Calculated properties

compound; symmetry; system; measured; theory; remark; calculated band gap [eV]
K2ReH9 (potassium nonahydridorhenate(VII)); #189; with r2SCAN cell and atomic positions; -; LAK; -; 5.65
chalcopyrite silver aluminum disulfide; #122; with r2SCAN cell and atomic positions; band gap 3.13 eV (chalcopyrite); DFT-HSE06; -; 3.15
RbCuZrS3; #63; with r2SCAN cell and atomic positions; band gap 1.44 eV (diffuse reflectance); r2SCAN0; -; 2.37
orthorhombic barium orthosilicate; #62; with r2SCAN cell and atomic positions; -; QSGW; -; 8.99
TlBiTe2 (thallium bismuth telluride); #166; -; -; RPBE; -; 0.60
yellow-phase CsSnI3; Pnma; on the r2SCAN+rVV10 structure; -; r2SCAN0; -; 3.51
magnetoplumbite (lead hexaferrite); -; DFT+U geometry obtained with the r2SCAN functional; band gap 2.3 eV (n-type electrode); HISS; -; 3.66
B3 beryllium selenide; -; with r2SCAN cell and atomic positions; band gap 4.3 eV (adamantine, 300 K); B3LYP; -; 4.15
Fe2GeO4 (iron orthogermanate); #227; DFT+U geometry obtained with the r2SCAN functional; optical gap 2.3 eV (spinel, single crystal, approximate, optical absorption edge); HISS; -; 3.57
TaCl3; C2/m; -; -; BEEF-vdW; -; 0.39
rutile titania; #136; -; band gap 3.1 eV (rutile, nominal reported gap); DFT-PBEsol; -; 1.87
rock-salt potassium bromide; #225; -; band gap 7.6 eV; r2SCAN-L; -; 4.84
monoclinic sodium antimony disulfide; -; -; optical gap 1.73 eV (at room temperature, by diffuse reflectance, on a powder); HSE06+D3; -; 1.10
marcasite-type OsP2; Pnnm; on the r2SCAN structure; band gap 1.13 eV (powder, 298 K, diffuse reflectance); QSGW with the vertex; -; 1.30
Cu2ZnSiS4; Pmn21; -; band gap 2.99 eV (wurtz-stannite, indirect, E perpendicular to c, extrapolated to 0 K); B3LYP; -; 2.76
In2BP3O12; #176; with r2SCAN cell and atomic positions; -; QSGW with the vertex; -; 8.60
LuN (lutetium mononitride); #225; -; band gap 1.55 eV (rock-salt); B3LYP; -; 1.44
Ag7PbP3S12; #14; -; Ag7PbP3S12 (monoclinic): band gap 2.09 eV; revTPSS; it relaxed far from the starting structure; 1.59
Li(H2SeO3)(HSeO3); Pc; -; optical gap 4.9 eV (single crystal, 293 K, optical absorption edge); HSEsol; -; 5.97
marcasite-type ruthenium diarsenide; #58; with r2SCAN cell and atomic positions; band gap 0.69 eV (powder, temperature-dependent resistivity); LC-ωPBE; -; 5.11
Cs2Hg6S7; #102; -; band gap 1.64 eV (direct); PBE+D3; -; 0.69
CsTmCdTe3; #63; -; band gap 2.01 eV (orthorhombic); B3LYP; 4f levels left out; 2.74
Ag2Nb(S2)(P2S6); Pnma; -; -; DFT-HSE06; -; 2.69
Tl2Hg3Se4; C2/c; -; optical gap 1.57 eV (at an unstated temperature); DFT-PBEsol; -; 0.88
OsSb2 (osmium diantimonide); #58; -; optical gap 0.21 eV (at 298 K, by diffuse reflectance); optB88-vdW; -; 0.37
Ca2MgSi2O7 (dicalcium magnesium disilicate); #113; -; optical gap 7.0 eV (roughly, between 10 K and room temperature, from the excitation spectra of Eu²⁺); r2SCANh; -; 6.11
KCu3S2; C2/m; on the r2SCAN structure; band gap 1.46 eV (powder, UV-vis absorption); PBEsol-1/2; -; 1.65
Ba2YInTe5; #36; -; band gap 1.36 eV (powder, diffuse reflectance); B3LYP; -; 1.83
K3B6O10Cl (KBOC); #160; with r2SCAN cell and atomic positions; -; mBJ; -; 8.68
helvine (Be3Mn4Si3O12S); -; -; -; B3LYP; -; 5.00
KBaB5O9; #14; with r2SCAN cell and atomic positions; -; G₀W₀@r2SCAN, plus r2SCAN's shift by spin-orbit coupling; -; 8.21
chernovite (yttrium arsenate); -; with r2SCAN cell and atomic positions; -; DFT-HSE06; -; 6.12